Q: What does PBE give for O substituting for N (site 3 of 3) in Ga3AlN3As (P3m1) (1 in 12)?
A: The cell parameter a is 3.411 Å, the c-axis lattice parameter is 11.38 Å, the avg. dopant–NN distance (4 neighbors) is 2.066 Å and the ΔV_atom/V_atom is 1.290 %.

Q: What does PBE give for the (1 1 0) face of intermetallic RhAl3 (No. 123) (4.0 Å thin film)?
A: The electronic DOS in a window of about ±0.2 eV centered on the Fermi energy is 0.598 states/eV per atom.

Q: What does optB88-vdW give for the hafnium zirconium nitride HfZr2N3 (No. 12) (remark: doubtful: it includes the strain energy of another functional's geometry)?
A: The ΔH_f is -2.00 eV atom⁻¹.

Q: What does revPBE+D3(BJ) give for a neutral vacancy on the magnesium sublattice in magnesium zinc oxide MgZn2O3 (No. 119) (biaxially strained by -2.4% in the (001) plane, supercell of 30 atoms, pure-element chemical potentials) (remark: doubtful: it includes the strain energy of another functional's geometry)?
A: The defect formation energy is 8.13 eV.

In experiments on PbS (Fm-3m), the electron affinity is 4.6 eV (300 K).
Task: estimate the r2SCAN result for the (11-20) face of lead sulfide PbS (No. 186) (4.1 Å thin film).
Answer: electron affinity χ 2.91 eV

Task: estimate the vdW-DF-cx result for PbCdSSe (No. 160).
Answer: effective mass of electrons 0.21 m0

Q: What does PBEsol give for the (1 0 0) face of hafnium nickel silicide HfNi2Si2 (No. 139) (7.4 Å thin film)?
A: The work function φ is 4.76 eV.

As measured, SnS2 (berndtite (beta), P-3m1) has a density of 4.46 g/cm³.
Q: What does PBE give for the tin sulfide SnS2 (No. 43)?
A: The cell parameter a is 8.631 Å, the lattice constant b is 8.633 Å, the c-axis lattice parameter is 9.859 Å, the crystal density is 3.306 g/cc, the average nearest-neighbor distance is 2.431 Å and the mean nearest-neighbour (NN) distance of tin for a coordination number of 4 is 2.431 Å.

Task: estimate the MACE-MPA-0 (machine-learned potential) result for the cesium rubidium platinum chloride CsRbPtCl6 (No. 216).
Answer: incompressibility 9 GPa

Task: estimate the r2SCAN result for the (11-20) face of intermetallic LaY (No. 160) (7.4 Å thin film).
Answer: electronic DOS in a window of about ±0.2 eV centered on the Fermi energy 1.500 states/eV per atom

Experimentally, FeOF (tetragonal, P42/mnm) has an ordered moment of 4.8 μB (for Fe, neutron diffraction).
Q: What does revPBE give for FeOF (No. 31)?
A: The largest single-site spin moment (m_max) is 3.608 μB.

Measurements on CrVO4 (Cmcm) find an ordered moment of 2.1 μB (powder, for Cr, 4.2 K, low-resolution neutron diffraction).
Task: estimate the PBE result for orthorhombic CrVO4.
Answer: largest single-site spin moment (m_max) 2.301 μB